Computed values

When trigonal copper gallium oxide (space group P3m1) is calculated with MACE-MPA-0 (machine-learned potential) (remark: without LO-TO splitting), the maximum zone-center phonon frequency (no LO-TO splitting) is 556 cm^-1. Experimentally, CuGaO2 (rhombohedral delafossite, R-3m) has a highest zone-centre phonon of 729 cm⁻¹ (Raman spectroscopy). When Nb3AsP2 (space group Cm) is calculated with LAK, the average DOS within approximately ±0.4 eV of the Fermi level is 0.222 states/eV per atom.